Within PBEsol, trigonal LiHgBiF₆ (P3) is found to have a static dielectric constant κ of 29.0.
Within PBEsol, Sr2AgCd (Amm2) is found to have a wavenumber of the lowest-lying optical phonon at the Brillouin zone centre (negative if imaginary) of 69.21 cm⁻¹.
MnP-type PdSi (Pnma) (-3% biaxial strain in the (001) plane) was studied in LDA, where its electronic density of states near the Fermi level (within about 0.2 eV) equals 0.279 states/eV per atom, its strain energy per atom equals 19.96 meV/atom and its ⟨σ∥⟩ (tension positive) equals -7.516 GPa.
hexagonal LuZr₃ (P6̄m2) was studied in PBEsol (remark: doubtful), where its intraband plasma energy for polarisation parallel to the c axis equals 2.578 eV and its ρλ along the c-axis equals 22.75 10⁻¹⁶ Ω m².
tetragonal Be₂GeSiAs₄ (I4̄) was studied in BEEF-vdW, where its enthalpy of formation equals -0.17 eV/atom.
orthorhombic LiRhF₄ (Cmmm) was studied in rVV10, where its Voigt–Reuss–Hill shear modulus equals 26.26 GPa, its Hill Young's modulus EH equals 69.30 GPa, its νH equals 0.320, its polycrystalline longitudinal elastic wave velocity vl equals 4.688 km s⁻¹ and its polycrystalline shear wave velocity equals 2.414 km s⁻¹.
Within r2SCAN, orthorhombic Zr₂MgAl (Pmmm) is found to have an electronic density of states near the Fermi level (within about 0.2 eV) of 0.766 states/eV per atom, a Fermi velocity averaged over the Fermi surface of 3.148 10⁵ m/s, a polarization-averaged intraband plasma energy of 3.578 eV and a (ρλ)_avg over directions of 15.12 10⁻¹⁶ Ω m².
Cs3K3BrCl2I3 (Cm) was studied in EV93, where its orientationally averaged electronic relative permittivity εr,∞ equals 2.534 and its polarization-averaged long-wavelength refractive index equals 1.592.
monoclinic InAlSb₂ (P2/m) was studied in PET-MAD-S 1.6 (machine-learned potential), where its volume equals 26.4 Å^3/atom.
hexagonal MnCo (P6̄m2) was studied in PBEsol, where its electronic density of states near the Fermi level (within about 0.2 eV) equals 1.299 states/eV per atom, its Fermi velocity averaged over the Fermi surface equals 3.180 10⁵ m/s, its Voigt–Reuss–Hill shear modulus equals 160.8 GPa, its Hill Young's modulus EH equals 410.7 GPa, its elastic stiffness coefficient c11 equals 510.7 GPa and its elastic stiffness coefficient c12 equals 234.2 GPa.
rhombohedral Ti₂PdAl₃ (R3̄m) was studied in HSE06, where its electronic density of states near the Fermi level (within about 0.2 eV) equals 0.344 states/eV per atom, its spin polarisation of the electronic states near the Fermi level equals -11.36 % and its maximum spin magnetic moment on a single atom equals 1.098 μ_B.
In4AsPSb2 (Cm) was studied in vdW-DF-cx, where its volume equals 31.4 Å^3/atom.
orthorhombic Al₃BP₃As (Pmm2) (biaxial ε∥ = +1%, (001) plane) was studied in HSE06, where its calculated minimum direct band gap equals 1.494 eV.
Within PBEsol, tetragonal CdY₂ScN (P4/mmm) (constrained to the MgY₂ScN lattice) is found to have an electronic density of states near the Fermi level (within about 0.2 eV) of 0.746 states/eV per atom, a polarization-averaged intraband plasma energy of 2.339 eV, an intraband plasma energy for polarisation parallel to the basal plane of 2.271 eV, an intraband plasma energy for polarisation parallel to the c axis of 2.470 eV, a (ρλ)_avg over directions of 20.53 10⁻¹⁶ Ω m² and a basal-plane ρλ of 22.06 10⁻¹⁶ Ω m².
Within rSCAN, cubic NbIrSi (F4̄3m) is found to have a volume of 17.2 Å^3/atom. In experiments on NbIrSi (Pnma), the volume is 14.76 Å³/atom (diffraction).
Within PBEsol, WRu (P-1) (remark: doubtful: it relaxed to a cell whose proportions differ from the given one's by over 8%) is found to have a volume of 14.5 Å^3/atom.
triclinic ScAsS₃Se (P1) (constrained to the GaAsS₃Se lattice) was studied in PBEsol, where its static dielectric constant κ equals 14.4.
rhombohedral NbNi₃Si₄ (R3) was studied in RPA@r²SCAN, where its enthalpy of formation equals -0.25 eV/atom.
Nb8Ni3Ru (C2/m) was studied in r²SCAN+rVV10 (remark: doubtful: the cell and its end members may not have kept one structure), where its ΔH_mix relative to Nb₂Ru (I4/mmm) and Nb₂Ni (I4/mmm) equals 44.33 meV/atom.
orthorhombic H₅NCl₂ (Imm2) was studied in HSE06+D3, where its distance from H to its farthest first-shell neighbor equals 1.338 Å.
tetragonal TiNb₅Fe₄Pd₂ (I4/mmm) was studied in PBEsol, where its compression modulus equals 220 GPa.
Within PET-MAD-S 1.6 (machine-learned potential), trigonal Ag₂HfP₂ (P3̄m1) is found to have a compression modulus of 109 GPa.
tetragonal MoCuAl₄ (I4/mmm) was studied in PBEsol, where its wavenumber of the lowest-lying optical phonon at the Brillouin zone centre (negative if imaginary) equals 48.34 cm⁻¹, its phonon-limited basal-plane resistivity at 300 K equals 10.88 μΩ cm, its c-axis electron-phonon resistivity at 300 K equals 10.31 μΩ cm, its electron-phonon coupling strength λ equals 0.184 and its electron mean free path at 300 K equals 24.02 nm.
Within SevenNet-l3i5 (machine-learned potential), L12 CrNi₃ is found to have a volume of 11.1 Å^3/atom.
In4Se5S (Cm) (+1.2% uniaxial strain along [010]) was studied in r²SCAN+D3(BJ), where its distance from Se to its farthest first-shell neighbor equals 2.827 Å and its avg. transverse strain εT equals -0.338 %.
Within PET-OMAD-S+D3(BJ) (machine-learned potential), tetragonal Ag₄TiSe₄ (I4̄2m) is found to have a wavenumber of the lowest-lying optical phonon at the Brillouin zone centre (negative if imaginary) of 13.56 cm⁻¹.
Within PBEsol, orthorhombic indium niobate (Pnc2) (biaxial ε∥ = -1.2%, (001) plane) is found to have a strain energy per atom of 3.001 meV/atom and a ⟨σ∥⟩ (tension positive) of -3.306 GPa.
Within HSE06, trigonal SrMn₂Sb₂ (P3̄m1) (remark: not the ground state; doubtful: it relaxed to a cell whose proportions differ from the given one's by over 8%) is found to have a volume of 29.6 Å^3/atom.
Within HISS+SOC, orthorhombic Zn₃CdTe₄ (Amm2) is found to have a wavenumber of the lowest-lying optical phonon at the Brillouin zone centre (negative if imaginary) of 15.64 cm⁻¹.
rhombohedral MgPdO₃ (R3̄) was studied in TPSS, where its calculated E_gap equals 1.80 eV.
Within BLYP, rhombohedral In₂Al₃N₃P₂ (R3m) (remark: doubtful: it includes the strain energy of another functional's geometry) is found to have an enthalpy of formation of -0.42 eV/atom.
Within optB86b-vdW, orthorhombic SrGa₂S₂Se₂ (Cccm) (remark: doubtful: it includes the strain energy of another functional's geometry) is found to have an enthalpy of formation of -1.18 eV/atom.